Calculated properties

| Crystal | Symmetry | System | Functional | Remark | Result | lab value |
|---|---|---|---|---|---|---|
| wurtzite CdSe | P63mc | -1% biaxial strain in the (0001) plane | optB86b-vdW | - | strain energy per atom 1.587 meV/atom; average in-plane stress (σxx + σyy)/2 (tensile > 0) -0.767 GPa | - |
| GaSbO4 | P2/c | - | hybrid DFT (HSE06) | - | average Sb-site bond length (6 nearest neighbors) 1.988 Å | - |
| MgCdSeTe | R3m | - | DFT (PBEsol) | without LO-TO splitting | ω_max(Γ) 245 cm-1 | - |
| Zr₂AlSi₂ | C2/c | - | revTPSS | - | density of states within about 0.2 eV of the Fermi energy 0.461 states/eV per atom | - |
| MgLaIrGe₂ | I4̄m2 | - | hybrid DFT (HSE06) | - | formation energy -0.75 eV/atom | - |
| LaNbS₄ | I4₁/a | - | r²SCAN+D3(BJ) | doubtful: it includes the strain energy of another functional's geometry | formation energy -1.65 eV/atom | - |
| PbF₄ | I4/mmm | +1% equibiaxial strain in (001) | rev-vdW-DF2 | - | lattice parameter along the a axis 4.377 Å; mass density 6.144 g cm⁻³; mean nearest-neighbor separation 2.069 Å; minimum first-shell distance around Pb 1.989 Å; longest center-to-vertex distance in the Pb coordination polyhedron 2.189 Å; out-of-plane strain normal to (001) -0.132 % | unstrained PbF4 (I4/mmm): a = 4.247, c = 8.028 Å; unstrained PbF4 (tetragonal, I4/mmm): density = 6.7 g/cm³ (298 K) |
| TaMo₅ | Cmmm | - | DFT (r2SCAN) | - | volume per atom 16.0 A^3/atom | - |
| BiS₂ | C2/m | - | rVV10 | - | volume per atom 25.0 A^3/atom | - |
| cubic ReO3 | Pm-3m | at 6 GPa | hybrid DFT (HSE06) | - | calculated energy gap 0.00 eV | ReO3 (Pm-3m) at ambient pressure: band gap = 0 eV (a metal, no gap) |
| In₂ZrF₆ | P3̄m1 | - | DFT (LDA) | - | calculated energy gap 3.05 eV | - |
| C54-TiSi₂ | - | - | HISS | - | density of states within about 0.2 eV of the Fermi energy 0.267 states/eV per atom | - |
| ZrZnGe₂ | P4/nmm | - | hybrid DFT (HSE06) | - | elastic stiffness coefficient c44 79.08 GPa; Poisson's ratio (Hill) 0.238; longitudinal wave velocity of the polycrystalline aggregate 5.328 km s⁻¹; transverse elastic wave velocity in the polycrystal 3.123 km s⁻¹; Debye temperature derived from elastic moduli 399.7 K | - |
| In₂Ga₃As₃Bi₂ | R3m | - | DFT (PBEsol) | without LO-TO splitting | ω_max(Γ) 236 cm-1 | - |
| PtNi3 | R-3m | - | SOGGA | - | total magnetic moment per atom 0.58 μ_B/atom | Ni0.75Pt0.25 (alloy): saturation moment per atom = 0.44 μB |
| ZnCd2Al3Bi3Se3 | Cm | on the lattice of ZnCd2Al3Bi3Te3 | DFT (PBEsol) | without LO-TO splitting | ω_max(Γ) 294 cm-1 | - |
| Ag₄Pt₂GaGe | P6̄m2 | lattice parameters set to Mg₄Pt₂GaGe values | BLYP | - | density of states within about 0.2 eV of the Fermi energy 0.413 states/eV per atom | - |
| CoSi₂ | I4/mcm | under 4.5 GPa pressure | DFT (r2SCAN) | - | ΔV/V0 -2.184 % | - |
| Si₇C | P4̄m2 | under 10 GPa pressure | r²SCAN+D3(BJ) | - | density of states within about 0.2 eV of the Fermi energy 0.038 states/eV per atom | - |
| Ti₃Ge₄Si₂ | C222 | - | AM05 | - | volume per atom 14.8 A^3/atom | - |
| CsLiNiF₆ | P312 | - | PBEsol+U | - | volume per atom 15.9 A^3/atom | - |
| Ba₂ScO₃F | P4/nmm | -2.4% [001] uniaxial strain | PET-OMat-S (machine-learned potential) | - | strain energy per atom 2.777 meV/atom; uniaxial stress (+ tensile, − compressive) -2.203 GPa | - |
| zinc-blende InSb | - | - | DFT (PBEsol) | - | Tr(κL)/3 at room temperature 14.61 W/m·K; average κL at room temperature (isotopically pure) 14.71 W/m·K | thermal conductivity = 16 W/(m K) (sphalerite, 300 K) |
| BaVPO₆ | P312 | - | G0W0+BSE | - | binding energy Eb of the lowest-energy direct exciton 1.106 eV | - |